Computed values

Within r²SCAN, wurtzite AlSb in P63mc (under biaxial strain of +2.4% in the (0001) plane) is found to have a volume of 30.7 Å3/atom. When unstrained AlSb (F-43m) is measured, the volume is 28.86 Å³/atom (diffraction).
ordered K0.5Na0.5Cl in P-3m1 (under biaxial strain of -0.75% in the (0001) plane) was studied in DFT-LDA, where its volume equals 23.7 Å3/atom.
Within GGA-PBE, WRb2F4Cl2 in P4/mmm is found to have a volume of 22.7 Å3/atom.
ordered Ga0.25Al0.75As0.25Sb0.75 in R3m was studied in GGA-PBE, where its volume equals 28.5 Å3/atom.
Within GFN1-xTB (tight binding), ordered MoS0.5Se1.5 in Pmn21 (under biaxial strain of -2.4% in the (001) plane) (remark: doubtful: it relaxed to a cell whose proportions differ from the given one's by over 8%) is found to have a volume of 18.8 Å3/atom.
Within PET-OMat-S (machine-learned potential), SnZnTi2 in Pmmm (pressurized to 1.5 GPa) is found to have a volume of 17.2 Å3/atom.
SnTiBa2O6 in P4mm (under biaxial strain of +2% in the (001) plane) was studied in GGA-PBE, where its volume equals 14.4 Å3/atom.
Within PET-OMAD-S (machine-learned potential), ordered W0.5Mo0.5Se3 in P4mm is found to have a volume of 32.1 Å3/atom.
Within rSCAN, B2 FeCo in Pm-3m (pressurized to 12 GPa) is found to have a volume of 10.8 Å3/atom. Experiment gives FeCo (Pm-3m) at ambient pressure a volume of 11.66 Å³/atom (diffraction).
Within vdW-DF2, MnCoPtNi in Pmmm is found to have a volume of 14.0 Å3/atom.
Within DFT-LDA, wurtzite AlAs in P63mc is found to have a volume of 22.4 Å3/atom. When AlAs (F-43m) is measured, the volume is 22.67 Å³/atom (diffraction).
LaTiAl4 in P6/mmm (+4.5% uniaxial strain along [11-20]) was studied in r2SCAN+SOC, where its volume equals 20.6 Å3/atom.